Calculated properties

Formula  Space group  expt.  Functional  Result
Tl2TiGe3O9  P63/m  volume = 14.48 Å³/atom (diffraction)  r2SCANh  cell volume per atom 14.6 A^3/atom
CsBH4 (cesium borohydride)  F-43m  CsBH4 (Fm-3m): formation enthalpy = -63 kcal/mol  r2SCAN meta-GGA  ΔHf -0.46 eV/atom